r²SCAN+D4 run on orthorhombic aluminum orthophosphate (#20) finished: volume per atom = 13.9 A^3/atom [measured: AlPO4 (P3121): volume = 12.89 Å³/atom (diffraction)]
DFT (PBEsol) run on RbBi2F7 (Pmmn) (remark: without LO-TO splitting) finished: highest optical phonon frequency at Γ = 426 cm^-1
r²SCAN+rVV10, from the Fermi surface run on ErNiSi2 (Cmcm) finished: mean plasma frequency = 4.77 eV
HSE06 hybrid DFT run on InAlP2 (Pna21) finished: calculated bandgap = 2.51 eV [measured: Al0.5In0.5P (alloy, F-43m): smallest direct gap = 2.69 eV (film, 5 K)]
DFT (PBEsol) run on tetragonal Cd₂La₃Sr (#123) finished: mass density = 6.41 g/cm^3, density of states at the Fermi energy = 1.11 per eV per atom
r2SCAN meta-GGA run on rhombohedral Rb₂SrSe₂O₆ (#166) finished: volume per atom = 18.9 A^3/atom
r²SCAN+rVV10 run on monoclinic Mo₂RbSbO₈ (#13) finished: mass density = 4.60 g/cm^3, formation energy ΔE_cp relative to the most competing phases = 38 meV per atom, E_coh = 5.23 eV/atom
DD-r²SCANH with spin-orbit coupling run on CsInBr3 (Fm-3m) finished: energy by which the lowest direct gap exceeds the band gap with the DD-r2SCANH functional = 0.74 eV
r²SCAN+rVV10 run on hexagonal NbPbS₂ (#194) finished: width of the energy window where the principal components of Re ε differ in sign = 0.39 eV, C* value in CIELAB colour space = 4, CIE 1976 lightness (L*) = 69, a* = -1, CIELAB b* = -3, smallest principal value of ħω_p = 2.58 eV
r2SCAN meta-GGA run on rhombohedral Ti₂CN (#166) finished: phonon-limited resistivity at 300 K along the most conductive direction (r2SCAN) = 12.73 micro-ohm cm, ρ_max/ρ_min over crystal directions in r2SCAN = 1.06, Ziman resistivity ρ_e-ph at T = 77 K = 0.59 micro-ohm cm, r2SCAN phonon-limited TCR at 300 K = 0.50 % per K, electron transport lifetime τ_tr at 300 K (Drude model, r2SCAN) = 9.4 fs, ħω_p (r²SCAN) = 6.33 eV
r2SCAN meta-GGA run on hexagonal barium rhenium hydride (#194) finished: static dielectric constant ε_0 = 10.5
DFT (PBEsol) run on KAlGe (P4/nmm) finished: bulk resistivity at room temperature = 87.6 micro-ohm cm
r²SCAN+rVV10 run on tetragonal Pb₂RaF₆ (#139) finished: lowest optical phonon frequency = 43 cm^-1, maximum vibrational wavenumber = 341 cm^-1
r²SCAN with independent particles and HSE06's gap, where absorption reaches 1 per μm run on CaIn2P2 (P63/mmc) (remark: by direct transitions alone, 0.38 eV above the indirect gap) finished: photon energy at which the absorption coefficient reaches 1 μm⁻¹ = 1.50 eV
r2SCAN meta-GGA run on tetragonal cesium bisulfide (#129) finished: volume per atom = 26.8 A^3/atom
r²SCAN with spin-orbit coupling run on orthorhombic In₂BaTe₄ (#66) finished: spin splitting at the top of the valence band with the r2SCAN meta-GGA = 0.000 meV, Rashba parameter at the VBM (r2SCAN) = 0.00 eV Å, spin splitting at the bottom of the conduction band with the r2SCAN meta-GGA = 0.000 meV, r²SCAN conduction-band-edge Rashba constant = 0.00 eV Å, valley splitting at the valence band maximum (r2SCAN) = 0.000 meV
r2SCAN meta-GGA run on BeTiO3 (Amm2) finished: E_f = -3.08 eV/atom
r²SCAN+rVV10 run on tetragonal LiSiBO₄ (#82) finished: magnetic moment per atom = 0.00 μB per atom
r²SCAN+rVV10 run on orthorhombic NbCsB₂O₆ (#31) finished: volume per atom = 14.5 A^3/atom [measured: volume = 14.58 Å³/atom (diffraction)]
r2SCAN meta-GGA run on hübnerite (manganese tungsten oxide) finished: calculated bandgap = 1.88 eV
HSE06 hybrid DFT run on monoclinic NaSH·H₂O (#9) finished: calculated bandgap = 4.74 eV
HSE06 hybrid DFT run on MgNb2O6 (Pbcn) finished: calculated bandgap = 5.30 eV [measured: optical gap = 4.2 eV (single crystal, 15 K, optical absorption edge)]
r²SCAN+rVV10 run on hexagonal HfBa₃SiSe₇ (#173) finished: magnetic moment per atom = 0.00 μB per atom
r2SCAN meta-GGA run on orthorhombic caesium dihydrogen arsenate finished: volume per atom = 16.0 A^3/atom [measured: volume = 15.72 Å³/atom (diffraction)]
r²SCAN+rVV10 run on monoclinic Cs₂S₂O₅ (#15) finished: mass density = 3.50 g/cm^3, formation energy ΔE_cp relative to the most competing phases = 165 meV per atom, E_coh = 4.12 eV/atom
DFT (PBEsol) run on tetragonal Ir₄Rh₄Mg (#139), wavelength: 633, thickness: 10 finished: CIELAB b* = 2, C* value in CIELAB colour space = 2, solar-weighted absorptance of a planar surface = 23 %, light transmittance τ_v of a layer of thickness 10 nm under daylight illumination = 12 %, width of the energy window where the principal components of Re ε differ in sign = 0.00 eV, 633 nm reflectivity contrast between light polarizations = 5 points
r2SCAN meta-GGA run on Ca2YS3 (P-3m1) finished: volume per atom = 22.2 A^3/atom
r²SCAN+rVV10, averaged at 300 K run on tetragonal AuMn₂NaP₂ (#107) finished: average effective mass of holes = 0.38 m₀
r2SCAN meta-GGA run on orthorhombic WNbCsO₆ (#19) finished: E_f = -2.65 eV/atom
r²SCAN+rVV10 run on monoclinic NaRbSO₄ (#8) finished: E_f = -1.99 eV/atom
r2SCAN meta-GGA run on Pt5GaP (P4/mmm) finished: E_f = -0.50 eV/atom
optB86b-vdW run on monoclinic WI₂F₆ (#12) finished: mass density = 4.34 g/cm^3, formation energy ΔE_cp relative to the most competing phases = 42 meV per atom